formula; symmetry; system; theory; remark; result; expt.
Mg3Sn5O8; Cmm2; -; rev-vdW-DF2; -; harmonic mean of the directional hole effective masses 0.656 m_0; -
gallium indium nitride (GaIn₂N₃); #44; -; DFT-r2SCAN; -; harmonic mean of the directional hole effective masses 0.129 m_0; -
Zn₂Sn₂P₃Sb; #1; -; DFT-PBEsol; doubtful: the gap is so narrow that the bands may be inverted; harmonic mean of the directional hole effective masses 0.077 m_0; -
HgMg2SeSTe; Cm; -; AK13; -; harmonic mean of the directional hole effective masses 0.406 m_0; -
ordered SnS₀.₂₅Se₁.₇₅; #8; -; SCAN; doubtful; harmonic mean of the directional hole effective masses 0.934 m_0; -
scandium indium gallium nitride (ScIn₃GaN₅); #44; -; DFT-PBEsol; -; "harmonic mean of the directional hole effective masses 0.613 m_0; polycrystalline shear modulus in the Voigt-Reuss-Hill approximation 53.85 GPa; E_VRH 143.8 GPa; ν_VRH 0.335; polycrystalline longitudinal elastic wave velocity vl 5.957 km/s"; -
Cd₂ZnHg₃S₅Te; #1; -; DFT-PBEsol; doubtful: the gap is so narrow that the bands may be inverted; harmonic mean of the directional hole effective masses 0.089 m_0; -
In₃GaSe₃S; #6; two-dimensional crystal, number of layers: 2; DFT (LDA); -; harmonic mean of the directional hole effective masses 3.550 m_0; -
TiSi3O8; P3m1; -; DFT-r2SCAN; -; harmonic mean of the directional hole effective masses 1.483 m_0; -
Hg₂GeTe₄; #42; -; DFT-r2SCAN; -; harmonic mean of the directional hole effective masses 0.173 m_0; Hg2GeTe4 (I-4): hole mass = 0.21 m_e (polycrystal, 323 K, density-of-states mass from Seebeck and Hall data)
manganese tin fluoride (Mn₂SnF₆); #162; -; DFT-r2SCAN; doubtful: two programs disagree under PBEsol; harmonic mean of the directional hole effective masses 2.599 m_0; -
MoReS4; Pm; sheet, 2 layers; r²SCAN+D3(BJ); -; harmonic mean of the directional hole effective masses 0.858 m_0; -
SnGeSeTe; #160; -; WC; -; harmonic mean of the directional hole effective masses 0.208 m_0; -
SrIn₂Ge₂O₈; #147; -; HLE17; doubtful; harmonic mean of the directional hole effective masses 8.466 m_0; -
radium cadmium phosphide (RaCd₂P₂); #139; -; DFT-r2SCAN; -; harmonic mean of the directional hole effective masses 0.205 m_0; -
silver scandium aluminum oxide (Ag₃ScAl₂O₆); #12; -; DFT (LDA); doubtful; harmonic mean of the directional hole effective masses 2.455 m_0; -